orthorhombic Sc2 Se2 Te1 (space group Immm)
functional: HSE12
computed bandgap: 1.73 eV

tetragonal Ge2 Pd2 Y1 (space group I4/mmm), +0.5% strain applied along the [100] axis
functional: hybrid DFT (HSE06)
computed bandgap: 0.00 eV

tetragonal Ca4 O5 Zn1 (space group I4), [001]–[110] shear strain: +3.6%
functional: HISS
computed bandgap: 5.85 eV

orthorhombic Cu2 Ru1 W1 (space group Ama2)
functional: AM05
computed bandgap: 0.00 eV

orthorhombic Al2 As3 In1 (space group Imm2)
functional: hybrid DFT (HSE06)
computed bandgap: 1.92 eV

tetragonal calcium tungstate, at 12 gigapascals
functional: TASK
computed bandgap: 5.17 eV

rhombohedral Al3 Bi2 Ga1 P2 (space group R3m), +1.5% biaxial strain in (0001), no Poisson relaxation
functional: HSE03
computed bandgap: 0.00 eV

AuCu2VSe4 (space group P-42m)
functional: hybrid DFT (HSE06)
computed bandgap: 1.41 eV

cubic Ir1 P1 Te1 (space group P213), in the IrAsTe lattice
functional: hybrid DFT (HSE06)
computed bandgap: 1.79 eV

MgZn3S4 (space group P-43m), -1.5% biaxial strain in the (001) plane
functional: evGW0@PBEsol
computed bandgap: 3.74 eV
measured: Zn0.75Mg0.25S (alloy, P63mc): band gap 3.95 eV (film, 300 K, optical transmission)

monoclinic C6 Hf1 Si4 Zr1 (space group Cm)
functional: hybrid DFT (HSE06)
computed bandgap: 1.17 eV

K2PdCl4 (space group P4/mmm)
functional: hybrid DFT (HSE06)
computed bandgap: 2.99 eV
measured: optical gap 1.83 eV (single crystal, 8 K, optical absorption)

tetragonal Ca1 Co1 P2 Rh1 (space group I-4m2), [110]–[001] shear strain: +1.5%
functional: PBEsol+DMFT
computed bandgap: 0.00 eV

orthorhombic Pb1 S2 Zn1 (space group Pmn21), in the HgZnS2 lattice
functional: TPSSh
remark: doubtful: a control may not isolate what it is meant to, or may not be quite as described
computed bandgap: 1.49 eV

rhombohedral Hf2 Mo1 S6 (space group R-3)
functional: r2SCAN+rVV10
computed bandgap: 0.00 eV

orthorhombic ordered TiSi0.5Ge0.5 (space group Amm2)
functional: optB88-vdW
computed bandgap: 0.00 eV